Simulation summary

Sr₂Ge₄Sb₃As (No. 8)
functional: B3LYP
remark: doubtful
calculated band gap: 0.61 eV

InHg₂CsSe₄ (No. 23)
functional: DFT-LDA
mean atomic volume: 30.5 Å3/atom

SrZnSn (P63/mmc)
functional: DFT (r2SCAN)
mean atomic volume: 28.2 Å3/atom

RuTi₃ (No. 71)
functional: r²SCAN+SOC
D(E) averaged from about 0.2 eV below to about 0.2 eV above E_F: 1.006 states/eV per atom
Fermi velocity averaged over the Fermi surface: 2.727 10⁵ m/s

zirconium difluoride (No. 160)
functional: DFT-LDA
mean atomic volume: 12.8 Å3/atom

BaPdO3 (C2/m)
functional: OFR2
E_f: -1.63 eV/atom

RuZnAs (No. 129)
functional: DFT (r2SCAN)
calculated band gap: 0.00 eV

kesterite CZTSe (No. 82), +2% biaxial strain in the (001) plane
functional: PET-MAD-S 1.6 (machine-learned potential)
mean atomic volume: 23.5 Å3/atom
measured: unstrained Cu2ZnSnSe4 (I-42m): volume = 22.93 Å³/atom (diffraction)

MnPdLaGe₂ (No. 119)
functional: DFT (r2SCAN)
E_f: -0.81 eV/atom

InZnIrBa (No. 160)
functional: DFT (PBEsol)
D(E) averaged from about 0.2 eV below to about 0.2 eV above E_F: 0.654 states/eV per atom
Fermi velocity averaged over the Fermi surface: 3.728 10⁵ m/s
G_VRH: 19.00 GPa
modulus of elasticity (Hill average): 51.42 GPa
single-crystal elastic constant C11: 103.0 GPa
single-crystal elastic constant C12: 61.67 GPa

Li2B (R-3m)
functional: PET-OMAD-S (machine-learned potential)
E_f: -0.09 eV/atom

PbIn₂GeI₄Br₂ (No. 8)
functional: HISS
orientationally averaged effective hole mass (harmonic average): 0.649 m_0
ω_max(Γ) of the simulation cell: 161.3 1/cm

SnCsSe₃ (No. 2)
functional: hybrid DFT (HSE06)
calculated min. direct gap: 2.235 eV

GaTl₂AgF₆ (No. 164)
functional: HSE06+BSE
binding energy of the lowest Q = 0 exciton: 2.145 eV
RI at 589 nm (incl. excitons): 1.836

NaPSe₂ (No. 160)
functional: WC
remark: doubtful: the gap is so narrow that the bands may be inverted
orientationally averaged effective hole mass (harmonic average): 0.584 m_0

Pd₂SeS₃ (No. 164)
functional: rVV10
D(E) averaged from about 0.4 eV below to about 0.4 eV above E_F: 0.375 states/eV per atom
G_VRH: 29.09 GPa
modulus of elasticity (Hill average): 75.25 GPa
single-crystal elastic constant C11: 149.2 GPa
single-crystal elastic constant C12: 54.47 GPa
single-crystal elastic constant C13: 38.88 GPa

spinel magnesium orthogermanate, -2% biaxial strain in the (001) plane
functional: DFT (r2SCAN)
calculated band gap: 4.29 eV
measured: Mg2GeO4 (spinel, Fd-3m): optical gap = 5.1 eV (film, spectroscopic ellipsometry)

SrAlPt2Ga4 (Amm2)
functional: hybrid DFT (HSE06)
remark: doubtful: it includes the strain energy of another functional's geometry
E_f: -0.60 eV/atom

RbBrF₂ (No. 194)
functional: PET-OMat-S (machine-learned potential)
mean atomic volume: 28.7 Å3/atom

CuLaBaSe₃ (No. 63)
functional: PET-MAD-S 1.6 (machine-learned potential)
mean atomic volume: 28.0 Å3/atom

red zinc diphosphide, +1% biaxial strain in the (001) plane
functional: HISS
calculated band gap: 2.46 eV
measured: unstrained ZnP2 (P41212): band gap = 2.14 eV (300 K, indirect absorption edge)

MoTa₇ (No. 65)
functional: DFT (PBEsol)
D(E) averaged from about 0.2 eV below to about 0.2 eV above E_F: 1.158 states/eV per atom
G_VRH: 68.07 GPa
modulus of elasticity (Hill average): 184.7 GPa
Hill-averaged Poisson ratio: 0.357
longitudinal wave speed c_L in a polycrystal: 4.327 km/s
speed of sound (shear waves, polycrystal): 2.042 km/s

Cu₂KRbSe₂ (No. 164)
functional: revM11
calculated band gap: 5.95 eV

LiCsTe (No. 187)
functional: PET-OMAD-S (machine-learned potential)
single-crystal elastic constant C44: 8.84 GPa
Hill-averaged Poisson ratio: 0.255
longitudinal wave speed c_L in a polycrystal: 2.758 km/s
speed of sound (shear waves, polycrystal): 1.582 km/s
elastic-constant Debye temperature T_D: 158.3 K

Cu₂AgPt (No. 139)
functional: DFT (r2SCAN)
calculated band gap: 0.00 eV

TbRu2B2 (I4/mmm), -1.5% uniaxial strain along [110], other dimensions held
functional: DFT (PBEsol)
net magnetization: 1.24 μB/atom

Mg₃GeC₂N₆ (No. 12)
functional: PET-OMAD-S (machine-learned potential)
mean atomic volume: 11.7 Å3/atom

W₂NbCN₂ (No. 8)
functional: r²SCAN+D3(BJ)-ATM
mean atomic volume: 10.4 Å3/atom

In₄P₂AsSb (No. 156)
functional: DFT (r2SCAN)
remark: doubtful
κ_L along the c axis at 300 K: 12.19 W/(m·K)

Sn₂STe (No. 166), at 2 GPa
functional: r²SCAN+rVV10
unit-cell edge length a: 4.246 Å
length of lattice vector c: 20.54 Å
calculated density: 6.169 g/cc
average nearest-neighbor distance ⟨d_NN⟩: 2.940 Å
⟨d⟩ from the Sn site to its 6 NNs: 2.994 Å

Y3Ag4InSe8 (C2/m), on the lattice of Y3Ag4InS8
functional: DFT (PBEsol)
calculated min. direct gap: 0.319 eV

Co₃Si (No. 194), +3% biaxial strain in the (10-10) plane
functional: PET-MAD-S 1.6 (machine-learned potential)
remark: without LO-TO splitting
maximum zone-center phonon frequency (no LO-TO splitting): 358 1/cm